At the N12 level, ScInO3 [Pnma, orthorhombic] shows an atomic volume of 11.8 A^3/atom. At the DFT-PBEsol level, Ta6Zn2AlIn3 [I4mm] shows an atomic volume of 17.4 A^3/atom. At the DFT-PBEsol level, IrAlS [Pmn21] (remark: doubtful) shows a static ε_r of 25.9. According to MS1, ScGeIO6 [P312, trigonal] has an atomic volume of 13.3 A^3/atom. At the DFT-PBEsol level, AgInS2 [P3m1, trigonal] shows an atomic volume of 21.0 A^3/atom. When AgInS2 (R-3m) is measured, the volume is 19.76 Å³/atom (diffraction). At the DFT-PBEsol level, NaH3N3C3O3Cl [R3m, rhombohedral] shows an atomic volume of 13.8 A^3/atom. At the MACE-MPA-0+D3(BJ) (machine-learned potential) level, SbAsOS2 [Cmc21] shows an E_form of -0.61 eV/atom. According to r2SCAN+SOC, Hf3Ru6InGa2 [Immm, orthorhombic] has an E_form of -0.59 eV/atom.